DFT results

GeS in P2$_{1}$3; DFT (PBEsol); mean atomic volume 19 Å^3/atom; vs experimental value: GeS (Pnma): volume = 20.48 Å³/atom (diffraction)
Si$_{5}$C$_{3}$ in I$\bar{4}$2m; PBEsol+D3(BJ) (remark: doubtful: it includes the strain energy of another functional's geometry); formation energy from the elements 0.1 eV/atom
InGaAlN$_{3}$ in Cm; EV93; calculated band-gap energy 1.5 eV
SrMgSn$_{3}$ in I$\bar{4}$m2; SevenNet-0 (machine-learned potential); c$_{44}$ 3.52 GPa; ν$_{VRH}$ 0.431; polycrystalline longitudinal sound velocity 2.615 km s⁻¹; transverse acoustic velocity v$_{T}$ in polycrystalline form 0.909 km s⁻¹; Debye temperature from elastic constants 98.38 K